Simulation summary

| formula | space group | functional | G_Hill [GPa] | E_Hill [GPa] | elastic modulus C11 [GPa] | elastic modulus C12 [GPa] | elastic modulus C13 [GPa] | measured |
|---|---|---|---|---|---|---|---|---|
| wurtzite gallium nitride | P6₃mc | GGA-PBEsol | 108.2 | 272.4 | 346.1 | 127.3 | 91.62 | shear modulus 123 GPa (isotropic average of measured elastic constants), Young's modulus 295 GPa (nanoindentation), C11 377 GPa (hexagonal, single crystal), C12 145 GPa (298 K), C13 108 GPa (wurtzite) |